{"formula": "Pb2SnZnS4", "sg": "#6", "xc": "DFT (PBEsol)", "remark": "doubtful", "hole effective mass (harmonic mean over directions) [m₀]": 0.551}
{"formula": "SrCd2Bi2", "sg": "#12", "case": "at the lattice parameters of SrZn2Bi2", "xc": "DFT (r2SCAN)", "remark": "doubtful: the gap is so narrow that the bands may be crossed or inverted", "calculated smallest valence-to-conduction band gap at the same k-point [eV]": 0.102}
{"formula": "Ba2Ga2O5", "sg": "#74", "xc": "DFT (r2SCAN)", "calculated bandgap [eV]": 1.78}
{"formula": "WMoS4", "sg": "#38", "xc": "DFT-LDA", "remark": "doubtful: it includes the strain energy of another functional's geometry", "heat of formation [eV per atom]": -1.06}
{"formula": "Na2KPS4", "sg": "#121", "case": "at the lattice parameters of Na2TlPS4", "xc": "SG4", "static k value": 9.1}
{"formula": "strontium peroxide (SrO2)", "sg": "#15", "xc": "AFQMC", "cohesive energy [eV per atom]": 4.480}
{"formula": "K3HF2", "sg": "#164", "xc": "PET-MAD-S 1.6 (machine-learned potential)", "C44 [GPa]": 20.99, "Poisson's ratio (Voigt–Reuss–Hill average)": 0.218, "longitudinal sound velocity v_l (polycrystalline) [km/s]": 4.737, "isotropic aggregate V_S [km/s]": 2.845, "θ_D from elastic constants [K]": 346.5}
{"formula": "ZrSeS", "sg": "#10", "xc": "r²SCAN+SOC", "remark": "doubtful: it includes the strain energy of another functional's geometry", "heat of formation [eV per atom]": -1.70}
{"formula": "L12 TaIr3", "xc": "HISS", "calculated bandgap [eV]": 0.00}
{"formula": "Y2SiAlC", "sg": "#123", "xc": "DFT (PBEsol)", "atomic volume [Å³ per atom]": 18.4}
{"formula": "ZrMoNbN3", "sg": "#156", "xc": "DFT (r2SCAN)", "remark": "without LO-TO splitting", "highest Γ-point phonon frequency [cm⁻¹]": 559}
{"formula": "CdZn3O4", "sg": "#115", "case": "uniaxial [001] strain of +1%", "experiment": "CdZn3O4 (alloy, P63mc): band gap 2.46 eV (film, near-band-edge luminescence)", "xc": "r²SCANh", "calculated bandgap [eV]": 1.48}
{"formula": "ZrAuGa2", "sg": "#123", "xc": "DFT-LDA", "softest optical mode frequency at q = 0 (negative if unstable) [cm⁻¹]": 66.97}
{"formula": "Cu2ZnSiS2Se2", "sg": "Fmm2", "case": "-2% biaxial strain in the (001) plane", "xc": "SCAN+rVV10", "calculated bandgap [eV]": 1.25}
{"formula": "PdF3", "sg": "R-3c", "case": "+5.4% shear strain between [1-100] and [11-20]", "xc": "optB88-vdW", "electronic DOS in a window of about ±0.2 eV centered on the Fermi energy [states/eV per atom]": 0.737, "energy relative to the unstrained structure [meV atom⁻¹]": 1.975, "shear stress τ [GPa]": 1.085}
{"formula": "KFeF6", "sg": "R-3m", "xc": "r²SCAN+rVV10", "remark": "doubtful", "m_e* [m₀]": 5.25}